DFT results

| crystal | symmetry | case | theory | remark | result | observed |
|---|---|---|---|---|---|---|
| In6GaAlAs8 | No. 160 | - | HSE06 | - | calculated smallest direct gap 0.510 eV | - |
| SnZnSe2 | No. 186 | - | PBE0 | - | calculated smallest direct gap 2.153 eV | - |
| LiZnPO4 | No. 82 | +1% uniaxial strain parallel to [100] | PBEsol | - | calculated smallest direct gap 5.103 eV | - |
| In2Ga2AlP5 | No. 119 | - | HISS | - | calculated smallest direct gap 2.581 eV; hole mass (harmonic mean over directions) 0.262 m_e | - |
| SiO2 | No. 72 | - | HSE06 | - | calculated smallest direct gap 7.772 eV | SiO2 (P42/mnm): optical gap = 8.75 eV (single crystal, 290 K, optical absorption threshold) |
| LaHS2 | No. 11 | -3% uniaxial strain parallel to [100] | HISS | - | calculated smallest direct gap 3.768 eV; energy relative to the unstrained cell 4.138 meV/atom; uniaxial stress, positive in tension -1.929 GPa | - |
| Ba3O2Se | No. 164 | - | B1WC | - | calculated smallest direct gap 2.753 eV | - |
| beta-InSe | P63/mmc | +2% uniaxial strain along [1-100] | HSE06+D3 | - | calculated smallest direct gap 1.113 eV; energy relative to the unstrained cell 2.166 meV/atom; uniaxial stress, positive in tension 1.169 GPa | InSe (P63/mmc): band gap = 1.34 eV (as the energy of the lowest free exciton, at 17 K, by optical absorption, on a single crystal) |
| HgPbF6 | No. 148 | with the lattice vectors of HgSnF6 | HSE06 | - | calculated smallest direct gap 3.108 eV | - |
| Cs4TlBr5 | No. 79 | +0.5% (001) biaxial strain | r2SCAN | - | calculated smallest direct gap 4.362 eV | - |
| TiP2O6F2 | No. 164 | ε_biax = +1.5% in the (0001) plane, all other strains zero | HSE06+D3 | - | calculated smallest direct gap 3.987 eV; energy relative to the unstrained cell 4.113 meV/atom; mean in-plane stress, positive in tension 4.010 GPa | - |
| SrMg2PAs | No. 156 | - | HSE06 | - | calculated smallest direct gap 2.632 eV | - |
| RbH2I | No. 59 | - | r2SCAN | - | calculated smallest direct gap 5.029 eV | - |
| PbSnS2 | No. 12 | - | HSE06 | - | calculated smallest direct gap 0.199 eV | - |
| Na2LaO6I | No. 148 | -1% (11-20) biaxial strain | AM05 | - | calculated smallest direct gap 3.042 eV | - |
| InSbS3 | No. 31 | with the lattice vectors of BiSbS3 | HSE06+D3(BJ) | doubtful: a control may not isolate what it is meant to, or may not be quite as described | calculated smallest direct gap 1.376 eV | - |
| Pb5SnS4Se2 | No. 164 | - | r2SCAN | - | calculated smallest direct gap 0.454 eV | - |
| CuIn2SbSe2 | No. 119 | with the lattice vectors of CuIn2AsSe2 | HISS | - | calculated smallest direct gap 0.830 eV | - |
| Ba2BiTaO6 | No. 12 | - | HSE06 | - | calculated smallest direct gap 3.600 eV | Ba2BiTaO6 (R-3): band gap = 3.2 eV (film, 40 nm, optical absorption) |
| chalcopyrite ZnSiN2 | - | - | GW (G₀W₀@r2SCAN) | - | calculated smallest direct gap 4.967 eV | - |
| RbZnGaBr6 | P312 | on the lattice of RbZnInBr6 | HSE06 | - | calculated smallest direct gap 3.644 eV | - |
| MgLuNO | Pmma | - | r2SCAN+D4 | - | calculated smallest direct gap 1.754 eV | - |
| GeSe2 | No. 152 | - | B1WC | - | calculated smallest direct gap 2.169 eV | GeSe2 (P21/c): band gap = 2.5 eV (crystalline) |
| AlBN2 | No. 6 | +2% [100] uniaxial strain, lateral dimensions fixed | HSE06 | - | calculated smallest direct gap 4.258 eV | - |